DFT results

Within DFT (r2SCAN), Sc$_{3}$AlN [#65] is found to have an atomic volume of 17.3 Å^3/atom.
Within hybrid DFT (HSE06), Sr$_{2}$MgWO$_{6}$ [#2] is found to have an atomic volume of 12.4 Å^3/atom.
Within optB88-vdW, Pt$_{3}$STe$_{3}$Se$_{2}$ [#146] is found to have an atomic volume of 23.5 Å^3/atom.
Sr$_{2}$Zn$_{4}$InGaGe$_{2}$ [#38] was studied in r2SCAN+SOC, where its atomic volume equals 21.0 Å^3/atom.
WPt3Zn2 [P4/mmm] was studied in r2SCAN+D3(BJ)-ATM, where its atomic volume equals 14.5 Å^3/atom.
Within hybrid DFT (HSE06), Hf$_{2}$Mn$_{3}$Ga [#166] (biaxial ε$_{∥}$ = +0.5%, (0001) plane) is found to have an atomic volume of 14.5 Å^3/atom.
As$_{2}$Se$_{3}$ [#164] was studied in PBEsol+D3, where its atomic volume equals 23.1 Å^3/atom. When As2Se3 (P21/c) is measured, the volume is 25.62 Å³/atom (diffraction).
VIrCo [#194] (biaxial ε$_{∥}$ = -1.5%, (0001) plane) was studied in MACE-MPA-0 (machine-learned potential), where its atomic volume equals 12.3 Å^3/atom.
W$_{2}$TiC$_{3}$ [#139] was studied in PET-OMAD-S (machine-learned potential), where its atomic volume equals 10.1 Å^3/atom.
Within hybrid DFT (HSE06), CuAgCdSnSTe$_{3}$ [#1] is found to have an atomic volume of 29.7 Å^3/atom.
Mg$_{4}$SnGeO$_{8}$ [#216] was studied in hybrid DFT (HSE06), where its atomic volume equals 10.6 Å^3/atom.
Within PET-OMat-S (machine-learned potential), In$_{2}$GaP$_{3}$ [#156] (biaxial ε$_{∥}$ = -0.75%, (0001) plane) is found to have an atomic volume of 24.3 Å^3/atom.
Within PET-OMat-S (machine-learned potential), Zn$_{2}$SnPbSb$_{4}$ [#82] (pressurized to 1.5 GPa) is found to have an atomic volume of 32.3 Å^3/atom.
MgGaBi [#216] was studied in hybrid DFT (HSE06), where its atomic volume equals 26.8 Å^3/atom.
Within r2SCAN+rVV10, PbCdSn2Se4 [C2/m] (+1.5% biaxial strain in the (010) plane) is found to have an atomic volume of 26.9 Å^3/atom.
Within DFT (LDA), TiCuAl$_{2}$ [#123] is found to have an atomic volume of 13.8 Å^3/atom.
Mg$_{6}$HfO$_{8}$ [#225] was studied in LDA+U, where its atomic volume equals 10.1 Å^3/atom.
Within MACE-MPA-0 (machine-learned potential), BeCdSn$_{2}$As$_{4}$ [#121] is found to have an atomic volume of 25.7 Å^3/atom.
Within DFT (r2SCAN), K$_{2}$PtS$_{2}$ [#36] (pressurized to 4 GPa) is found to have an atomic volume of 22.8 Å^3/atom. As measured, K2PtS2 (Immm) at ambient pressure has a volume of 23.82 Å³/atom (diffraction).
Within EAM (force field), hcp Au (ε_[11-20] = -1%, uniaxial) is found to have an atomic volume of 16.8 Å^3/atom. In experiments on unstrained Au (P63/mmc), the volume is 17.77 Å³/atom (diffraction).
Within OFR2, CuInSTe [#24] is found to have an atomic volume of 25.0 Å^3/atom.
Within DFT-PBEsol, Zr$_{3}$C [#71] is found to have an atomic volume of 18.6 Å^3/atom.
Within BEEF-vdW, TaCoGe [#129] is found to have an atomic volume of 14.3 Å^3/atom.
alpha-PbO2-type GeO2 [Pbcn] (+1.5% biaxial strain in the (001) plane) was studied in PET-MAD-S 1.6+D3(BJ) (machine-learned potential), where its atomic volume equals 9.2 Å^3/atom. Experiment gives unstrained GeO2 (P42/mnm) a volume of 9.21 Å³/atom (diffraction).
Within hybrid DFT (HSE06), Mg$_{6}$Zr$_{2}$NbPb$_{3}$ [#12] is found to have an atomic volume of 21.3 Å^3/atom.
In$_{3}$Al$_{3}$P$_{2}$Sb$_{4}$ [#156] was studied in optB88-vdW, where its atomic volume equals 29.8 Å^3/atom.
Within SevenNet-0 (machine-learned potential), Sr2CuInO3S [P4/nmm] (+0.8% biaxial strain in the (001) plane) is found to have an atomic volume of 16.9 Å^3/atom.
Cu$_{10}$SnGe [#12] (pressurized to 1.5 GPa) was studied in SG4, where its atomic volume equals 12.4 Å^3/atom.
B2 IrAl [#221] (biaxial ε$_{∥}$ = +2.25%, (110) plane) was studied in DFT (r2SCAN), where its atomic volume equals 13.8 Å^3/atom.
Within PBEsol+D3, α-NaAlO$_{2}$ is found to have an atomic volume of 9.3 Å^3/atom.
CaZrPt$_{2}$Al [#119] was studied in mBEEF, where its atomic volume equals 20.6 Å^3/atom.
Within hybrid DFT (HSE06), Rh$_{2}$ZnAl [#225] (ε_[001] = +2%, uniaxial) is found to have an atomic volume of 13.3 Å^3/atom.